We ran GFN1-xTB (tight binding) on titanium(IV) carbide in P6_3/mmc, no. 194 and found that its volume is 10.4 Å3/atom. Experimentally, TiC (Fm-3m) has a volume of 10.13 Å³/atom (diffraction).
When ZnPd2FeSc4 in R-3m, no. 166 is calculated with DFT-PBEsol, the volume is 16.8 Å3/atom.
When Cu3K2RbP2 in R-3m, no. 166 is calculated with PBE0, the volume is 24.4 Å3/atom.
When Al3CuRh4 in Pmmm, no. 47 (at 1.5 GPa) is calculated with MACE-MPA-0 (machine-learned potential), the volume is 13.3 Å3/atom.
We ran DFT (r2SCAN) on Hf2Ta3Al6 in Cmmm and found that its volume is 17.1 Å3/atom.
We ran r2SCAN+D3(BJ) on Ru5Mo2Nb3 in P4/mmm, no. 123 and found that its volume is 15.2 Å3/atom.
When AlIn3P3As in P3m1, no. 156 (-2.25% biaxial strain parallel to (0001)) is calculated with r2SCAN+D4, the volume is 23.9 Å3/atom.
We ran DFT (r2SCAN) on AuNiCr2 in P4/mmm, no. 123 (uniaxially strained by +1.2% along [110]) and found that its volume is 14.2 Å3/atom.
We ran DFT-PBEsol on PtLi8 in I4/mmm and found that its volume is 16.6 Å3/atom.
When AgNa2P in Cmcm, no. 63 is calculated with DFT-PBEsol, the volume is 21.2 Å3/atom.
We ran PET-OMat-S (machine-learned potential) on Al2Cr5Ti in P-4m2, no. 115 and found that its volume is 12.9 Å3/atom.
We ran r2SCAN+SOC on Zr2SiC in P6_3/mmc, no. 194 and found that its volume is 16.2 Å3/atom.